Simulation summary

Formula, Symmetry, System, Method, Remark, Result, experiment
MgMnF4, Cmmm, -, DFT-PBE, -, volume 13 Å³/atom, -
Ag3I4Na, P-43m, (001) plane strained biaxially by -1.5%, GFN1-xTB (tight binding), -, electron effective mass 0.27 m_e, -
CrReS6, P4/m, -, DFT-PBE, doubtful: it includes the strain energy of another functional's geometry, formation energy -0.1 eV/atom, -
NiSi2, Fm-3m, -2% biaxial strain in the (111) plane, SevenNet-l3i5 (machine-learned potential), -, volume 13 Å³/atom, unstrained NiSi2 (Fm-3m): volume 13.17 Å³/atom (diffraction)
H4PtRb2, I4/mmm, -, MACE-MPA-0 (machine-learned potential), -, shear modulus (Hill average) 7.76 GPa; Young's modulus (Hill average) 20.61 GPa; elastic constant C11 27.72 GPa; elastic constant C12 14.29 GPa; elastic constant C13 15.42 GPa; elastic constant C33 34.89 GPa, -
CHfN2Nb2, P3m1, (11-20) plane strained biaxially by +2%, DFT-r2SCAN, -, lattice constant a 3.203 Å; lattice constant c 7.899 Å; density 9.743 g/cm³; mean distance to the nearest neighbour 2.229 Å; shortest distance from N to its first shell of neighbours 2.209 Å; longest distance from N to its first shell of neighbours 2.312 Å, -
GeHfO8Si2, I-4m2, -, DFT-r2SCAN, -, formation energy -2.7 eV/atom, -
SnGeS2, Pmc21, -, PBE0@PBE, -, theoretical band gap 1.9 eV, -
CuNi4Sn5, P4/m, -, DFT (LDA), -, volume 16 Å³/atom, -
AgAuPb4, I422, -, MACE-MPA-0 (machine-learned potential), -, shear modulus (Hill average) 10.16 GPa; Young's modulus (Hill average) 28.39 GPa; elastic constant C11 56.69 GPa; elastic constant C12 42.25 GPa; elastic constant C13 37.66 GPa; elastic constant C33 62.63 GPa, -
GeSi7, P-43m, -2.4% biaxial strain in the (001) plane, DFT-PBE, -, lowest optical phonon at the zone centre (negative if imaginary) 109.6 cm⁻¹, -
PbSi4C3Ge2, R3m, at 4 GPa, rev-vdW-DF2, -, density of states within about 0.2 eV of the Fermi level 0.202 states/eV per atom, -
SZr, P4/nmm, "ε_biax = +2% in the (100) plane, all other strains zero", DFT-r2SCAN, -, "density of states within about 0.2 eV of the Fermi level 0.630 states/eV per atom; mean Fermi velocity 5.093 10⁵ m/s; energy relative to the unstrained cell 9.981 meV/atom; mean in-plane stress, positive in tension 4.285 GPa", -
HfN, Fm-3m, at the lattice parameters of TiN, DFT-PBEsol, -, elastic constant C44 143.8 GPa; Poisson's ratio (Hill average) 0.315; longitudinal speed of sound in a polycrystal 7.715 km/s; transverse speed of sound in a polycrystal 4.007 km/s; elastic Debye temperature 634.1 K, "unstrained HfN (B1, Fm-3m): Debye temperature 421 K (calorimetric, computed per mole of metal atoms, not per mole of all atoms, low-temperature specific heat); unstrained HfN (cubic, Fm-3m): Poisson's ratio 0.25"
CuGa2Zr, P4/nmm, -, PET-MAD-S 1.6 (machine-learned potential), -, volume 17 Å³/atom, -
CuF2, -, sheet, DFT-r2SCAN, -, electron affinity 6.5 eV, -
Mo3ReS8, P-6m2, at a pressure of 6 GPa, vdW-DF, -, density of states within about 0.4 eV of the Fermi level 0.241 states/eV per atom, -
FeMnNi5Pt, P4/mmm, (100) plane strained biaxially by -1.5%, BLYP, -, magnetic moment 1.2 μB/atom, -
zinc-blende InP, F-43m, +2% biaxial strain in the (001) plane, PBE+D4, -, "hole mass (harmonic mean over directions) 0.090 m_e; energy relative to the unstrained cell 5.180 meV/atom; mean in-plane stress, positive in tension 1.598 GPa", unstrained InP (F-43m): hole mass 0.56 m_e (300 K)
BrGe2P, -, "freestanding sheet, uniaxially strained by +1.2% along a shortest lattice vector", HSE06@PBE, -, ionization potential 5.8 eV, -
GaO3Ti, Pm-3m, -, DFT (LDA), -, density of states within about 0.2 eV of the Fermi level 0.389 states/eV per atom, -
ordered W0.5Mo0.5S2, P-6m2, (0001) plane strained biaxially by +3%, LDA+SOC, -, electron effective mass 0.60 m_e, -
Ba2BiNbO6, I4/m, -, HSE06@PBE, -, theoretical smallest direct gap 3.527 eV, "Ba2BiNbO6 (double perovskite, R-3): smallest direct gap 3.24 eV (film, UV-vis transmission and reflection)"
ordered WS1.75Se0.25, P3m1, -, PBE+D3(BJ), -, lattice constant a 3.169 Å; lattice constant c 24.44 Å; density 8.114 g/cm³; mean distance to the nearest neighbour 2.419 Å; shortest distance from W to its first shell of neighbours 2.403 Å; longest distance from W to its first shell of neighbours 2.522 Å, -